compound & symmetry & case & theory & remark & result & measured \\
\hline
Zn2Al3 & C2/m & - & SevenNet-0 (machine-learned potential) & - & lowest optical phonon at the zone centre (negative if imaginary) 56.25 cm⁻¹ & - \\
rhombohedral Bi & R-3m & (0001) slab, 3.9 Å thin film & PBE+D3(BJ) & - & electron affinity 4.1 eV & - \\
rhombohedral In$_{2}$Te$_{3}$ & R-3m & ultrathin sheet, 2-layer & DFT (LDA) & - & density of states within about 0.2 eV of the Fermi level 0.367 states/eV per atom & - \\
CsLaCdN2 & Cmc21 & (100) surface, 7.4 Å film & DFT-PBE & - & ionization energy 1.9 eV & - \\
tetragonal Pb$_{2}$TeSe & P4/mmm & - & DFT-PBE & - & volume 33 Å³/atom & - \\
CuAlO2 & Pna21 & (100) surface, 13.0 Å film & PBEsol+U & - & ionization energy 5.3 eV & - \\
Zr$_{2}$CS MAX phase & - & (11-20) slab, 6.8 Å thin film & DFT-r2SCAN & doubtful: it includes the strain energy of another functional's geometry & surface energy 2.4 J/m2 & - \\
rhombohedral Al$_{2}$PAs & R3m & sulfur substituting for arsenic (S$_{\mathrm{As}}$), in-plane biaxial strain of +1.2%, (0001) orientation (pseudocubic {111}), 1-in-7 substitution & DFT-PBEsol & - & substitution energy -0.1 eV & - \\
B20 NiSi & - & (001) slab, 4.5 Å thin film & WC & - & work function 4.7 eV & NiSi (Pnma): work function = 4.84 eV (approximate value) \\
cubic Hf$_{3}$GeO$_{8}$ & P-43m & - & HSE06@PBE & - & calculated widest gap near the Fermi level 6.217 eV; calculated gap between filled and empty levels 6.217 eV & - \\
argutite (GeO$_{2}$) & - & titanium substituting for germanium (Ti$_{\mathrm{Ge}}$), on 1 of 8 sublattice sites & DFT-PBEsol & - & lattice constant a 4.450 Å; lattice constant c 2.896 Å; mean distance from the doped site to its 6 nearest neighbours 1.938 Å; change in volume per atom 1.433 % & - \\
monoclinic SnSi$_{9}$ & Cm & neutral tin on the silicon site (Sn$_{\mathrm{Si}}$) (site 9 of 9), 30-site supercell, μ_Si at the Si-rich limit & MACE-MPA-0 (machine-learned potential) & - & formation energy -0.2 eV & - \\
monoclinic GaAl$_{3}$N$_{2}$P$_{2}$ & Pm & antimony substituting for phosphorus (Sb$_{\mathrm{P}}$) (next to 2 Al and 2 Ga), on 1 of 8 sublattice sites & HSE06@PBE & - & calculated widest gap near the Fermi level 0.921 eV; calculated gap between filled and empty levels 0.921 eV & - \\
ScGaAlInO6 & R3 & - & DFT-PBE & - & volume 12 Å³/atom & - \\
scheelite-type LuVO$_{4}$ & I4$_{1}$/a & (001) slab, 8.2 Å thin film & MACE-MPA-0+D3(BJ) (machine-learned potential) & - & surface energy 1.0 J/m2 & - \\
trigonal SnSi$_{5}$ & P31m & neutral silicon vacancy defect (v$_{\mathrm{Si}}$) (site 5 of 5), 36-site supercell, μ_Si at the Si-rich limit & PET-OMat-S (machine-learned potential) & - & formation energy 3.5 eV & - \\
4H-SnS$_{2}$ & - & ultrathin sheet, 4-layer & r2SCAN+rVV10 & - & ionization energy 6.9 eV & SnS2 (P-3m1): ionisation energy = 6.44 eV (single crystal, 300 K, slight surface contamination, possible band bending, XPS) \\
In6PAs5 & Cm & neutral P-on-As antisite (site 4 of 5), 36-atom cell, from the pure elements & DFT-r2SCAN & - & formation energy 0.1 eV & - \\
gamma-LiAlO$_{2}$ & - & (001) slab, 9.4 Å thin film & PW91 & doubtful: it includes the strain energy of another functional's geometry & surface energy 1.8 J/m2 & - \\
monoclinic Ti$_{2}$Sn$_{2}$MoSe$_{10}$ & C2 & ultrathin sheet, 2-layer & r2SCAN+rVV10 & doubtful: the cells may differ in a second way, such as a distortion that only some of them made, so their differences needn't come from the stated change & ionization energy 5.7 eV & - \\
Ca2SbBr & P-6m2 & (11-20) surface, 5.3 Å film & HSE06@PBE & - & electron affinity 2.5 eV & - \\
Sb4S3Te3 & P1 & Cl substituting for Te (site 3 of 3), 1 in 9 & PBE+D3(BJ) & - & substitution energy -0.3 eV & - \\
monoclinic Si$_{2}$GeN$_{4}$ & P2$_{1}$/m & (010) slab, 4.4 Å thin film & DFT-PBEsol & - & electron affinity 5.1 eV & - \\
monoclinic Bi$_{4}$Sb$_{4}$S$_{6}$Te$_{5}$Se & Pm & - & r2SCAN+D3(BJ) & - & hole mass (harmonic mean over directions) 1.407 m_e; energy of mixing from Bi2Sb2S3Te3 and Bi2Sb2S3Se3 in the R3m structure -3.924 meV/atom & - \\
monoclinic ZrTiWSi$_{6}$ & P2 & - & DFT-r2SCAN & - & density of states within about 0.4 eV of the Fermi level 0.263 states/eV per atom & - \\
Sn$_{3}$SSe$_{5}$ & - & ultrathin sheet & DFT-PBE & doubtful & electron affinity 5.1 eV & - \\
trigonal In$_{3}$AlN$_{4}$ & P3m1 & neutral indium vacancy defect (v$_{\mathrm{In}}$) (site 3 of 3), calculated in a cell of 32 atoms & DFT (LDA) & doubtful: the moment doesn't fit the electron count, so bands are partly filled on this k-mesh & calculated gap between filled and empty levels 0.000 eV & - \\
tetragonal KAlTe$_{2}$ & I4/mcm & with -2% equibiaxial strain applied parallel to (001) & DFT-PBEsol & - & lattice constant a 8.335 Å; lattice constant c 6.928 Å & - \\
hexagonal CaCdAsBr & P-6m2 & (11-20) slab, 4.8 Å thin film & DFT-PBEsol & - & surface energy 0.1 J/m2 & - \\
RuCoAl4 & R-3m & - & PET-OMat-S (machine-learned potential) & - & volume 16 Å³/atom & - \\
rhombohedral InAl$_{2}$GaO$_{6}$ & R3 & - & DFT-HSE06 & - & calculated band gap 5.0 eV & - \\
Cu2Sb-type MnAlGe & - & - & PET-OMat-S (machine-learned potential) & - & volume 15 Å³/atom & volume = 15.15 Å³/atom (diffraction) \\